{"formula": "Li2ZnSiTe4", "sg": "P1", "xc": "PBEsol", "hole effective mass m_h* harmonically averaged over directions [m0]": 0.482}
{"formula": "D022 VAl3", "sg": "I4/mmm", "case": "+2% biaxial strain in the (110) plane", "xc": "MVS", "DOS within ~0.2 eV of E_F [states/eV per atom]": 0.240, "mean carrier speed at the Fermi energy [10⁵ m/s]": 2.215}
{"formula": "hexagonal VPt3", "sg": "P63/mmc", "xc": "HSE06", "cell volume per atom [Å^3/atom]": 14.7, "observed": "VPt3 (Pm-3m): volume 14.49 Å³/atom (diffraction)"}
{"formula": "CuRuTi2", "sg": "P4/mmm", "xc": "r²SCAN", "calculated bandgap energy [eV]": 0.00}
{"formula": "monoclinic SbP5", "sg": "Cm", "case": "(001)-plane biaxial strain: -4.5%", "xc": "LDA", "DOS within ~0.2 eV of E_F [states/eV per atom]": 0.230}
{"formula": "orthorhombic CTe2", "sg": "Pbcn", "case": "at p = 2 GPa", "xc": "r2SCAN+D3(BJ)", "unit cell dimension a [Å]": 6.251, "b lattice parameter [Å]": 7.194, "length of lattice vector c [Å]": 7.472, "theoretical density [g/cc]": 5.282, "average nearest-neighbor distance ⟨d_NN⟩ [Å]": 1.907, "min. C–1NN distance [Å]": 1.907}
{"formula": "monoclinic C4H4N8O2", "sg": "P21/c", "xc": "rVV10", "calculated bandgap energy [eV]": 2.04}
{"formula": "trigonal InAl2N2As", "sg": "P3m1", "xc": "r²SCAN", "n(193 nm)": 1.690, "imaginary refractive index (193 nm)": 1.206}
{"formula": "Ba2NbMoO6", "sg": "Fm-3m", "xc": "LDA", "remark": "not the ground state", "net spin moment [Bohr magnetons per atom]": 0.01}
{"formula": "chalcostibite CuSbS2", "case": "at p = 1.5 GPa", "xc": "PBEsol", "hole effective mass m_h* harmonically averaged over directions [m0]": 2.165}
{"formula": "monoclinic FeHgO", "sg": "C2/m", "case": "nonmagnetic calculation", "xc": "PBEsol", "DOS within ~0.2 eV of E_F [states/eV per atom]": 0.942}
{"formula": "Mn3Fe4HgO12", "sg": "C2/m", "xc": "r²SCAN", "max. atomic spin moment m_s [μ_B]": 3.980}